Sc3Zr (C2/m, no. 12), neutral vacant zirconium site, 32 atoms/cell / DFT (PBEsol) / density of states N(E) averaged over approximately E_F ± 0.4 eV 1.486 states/eV per atom
TiTa4W5(1 1 0) (P4/mmm, no. 123), slab thickness = 9.0 Å / GAM / E_vac − E_F 4.66 eV
SrAg4 (I4/mmm, no. 139) / hybrid DFT (HSE06) (remark: doubtful: it includes the strain energy of another functional's geometry) / formation energy per atom -0.11 eV atom⁻¹
SrInClBr2 (P21/m), (010) surface, 9.4 Å film / HSE12+SOC / theoretical E_g^dir 4.500 eV
WSe2, Sc substituting for W in a sheet, 14.3% Sc / hybrid DFT (HSE06) / theoretical HOMO-LUMO gap 0.000 eV
MgPbSe2(11-20) (R3m, no. 160), slab thickness = 10.0 Å / mBEEF / IP 5.18 eV
K2AgCuF6 (I4/mmm, no. 139), neutral vacant potassium site, 30 atoms/cell / PBEsol+DMFT / max. long-lived d moment (PM state) 0.691 Bohr magnetons / instantaneous d-shell moment (maximum over sites) 0.987 Bohr magnetons
Nb4O5 (P4_2/nmc, no. 137), hafnium at the niobium position, sublattice concentration 1/16 / DFT (r2SCAN) / density of states N(E) averaged over approximately E_F ± 0.4 eV 0.283 states/eV per atom
Cd2HgS3 (Cmc2_1, no. 36) / Stillinger-Weber (force field) / B_0 63 GPa
TaFeGe (P-62m, no. 189) / SevenNet-0 (machine-learned potential) / formation energy per atom -0.33 eV atom⁻¹
Hf2RuAl3(10-10) (P6_3/mmc, no. 194), slab thickness = 4.5 Å / DFT (r2SCAN) / density of states N(E) averaged over approximately E_F ± 0.2 eV 0.994 states/eV per atom
CaMnCl4 (P2/m, no. 10), 2D sheet, thickness 1 layer / BEEF-vdW (remark: doubtful: it includes the strain energy of another functional's geometry) / formation energy per atom -1.87 eV atom⁻¹
Hf3PtS8 (P2/m), sheet, 1 layer / TASK / theoretical electronic band gap 1.77 eV
Sr3ZrFe2O9 (P-3m1, no. 164), neutral vacant strontium site (site 1 of 2), 45 atoms per supercell, pure elements as reference / hybrid DFT (HSE06) (remark: doubtful: it includes the strain energy of another functional's geometry) / formation energy E_f 9.49 eV
Pt7Cu (Fm-3m, no. 225), palladium at the copper position, sublattice concentration 1/4 / PBEsol+DMFT / max. long-lived d moment (PM state) 0.103 Bohr magnetons / instantaneous d-shell moment (maximum over sites) 0.735 Bohr magnetons
Co2NiPtB4 (Cm, no. 8) / hybrid DFT (HSE06) / atomic volume 8.4 A^3/atom
Cu2HgSiS4 (Pmn21), Sn substituting for Si, 1 in 4 / hybrid DFT (HSE06) / theoretical widest DOS gap near the Fermi level E_F 1.492 eV / theoretical HOMO-LUMO gap 1.492 eV
chalcopyrite silver aluminium sulfide, bismuth at the sulfur position, sublattice concentration 1/16 / DFT-LDA / theoretical widest DOS gap near the Fermi level E_F 0.448 eV / theoretical HOMO-LUMO gap 0.137 eV; vs observed: undoped AgAlS2 (chalcopyrite, I-42d): band gap 3.13 eV
Sc5S6(0 1 0) (C2/m, no. 12), slab thickness = 10.9 Å / DFT (PBEsol) / surface energy γ 1.59 J/m2
AuSnSb (P213), (001) surface, 10.0 Å film / WC / E_vac − E_F 4.37 eV
Hf2Ti2Al3 (Cmmm, no. 65), neutral antisite aluminum on the titanium sublattice, 28 atoms/cell / HSE12s / density of states N(E) averaged over approximately E_F ± 0.4 eV 0.459 states/eV per atom
CGeSi3 (Imm2) / DFT (r2SCAN) / theoretical electronic band gap 0.00 eV
NbW2Mo8 (C2/m), neutral W vacancy, 33-atom cell / DFT (PBEsol) / density of states N(E) averaged over approximately E_F ± 0.4 eV 0.611 states/eV per atom
Hf2Pt9Sb (P4/mmm), V substituting for Hf, 1 in 4 / DFT (PBEsol) / density of states N(E) averaged over approximately E_F ± 0.4 eV 0.579 states/eV per atom / spin polarization near E_F 25.74 % / total spin moment m_s of the cell 1.862 Bohr magnetons / largest on-site spin moment 1.533 Bohr magnetons
ordered Mo0.125W0.875N (Imm2, no. 44) / DFT (r2SCAN) / atomic volume 10.1 A^3/atom
TcP3 (Pnma) / hybrid DFT (HSE06) / theoretical E_g^dir 0.957 eV
Fe4P2O11 (P-1) / SevenNet-l3i5 (machine-learned potential) (remark: not the ground state) / atomic volume 11.1 A^3/atom
paolovite (Pd2Sn), indium at the tin position, sublattice concentration 1/8 / DFT (r2SCAN) / density of states N(E) averaged over approximately E_F ± 0.4 eV 0.320 states/eV per atom
Cs3MnO3 (P1, no. 1), neutral vacant cesium site (5-fold site), 28 atoms per supercell, pure elements as reference / DFT-LDA (remark: doubtful: it includes the strain energy of another functional's geometry) / formation energy E_f 1.01 eV
VHfNbC3(11-20) (P3m1, no. 156), slab thickness = 6.2 Å / hybrid DFT (HSE06) (remark: doubtful: it includes the strain energy of another functional's geometry) / surface energy γ 3.30 J/m2
BaCu3InS4 (Ama2, no. 40), aluminum at the indium position, sublattice concentration 1/4 / hybrid DFT (HSE06) / theoretical widest DOS gap near the Fermi level E_F 2.176 eV / theoretical HOMO-LUMO gap 2.176 eV; vs observed: undoped BaCu3InS4 (Ama2): band gap 2.02 eV (UV-vis diffuse reflectance)
Pt3Ni4Al7 (P4/mmm, no. 123) / MACE-MPA-0 (machine-learned potential) / formation energy per atom -0.78 eV atom⁻¹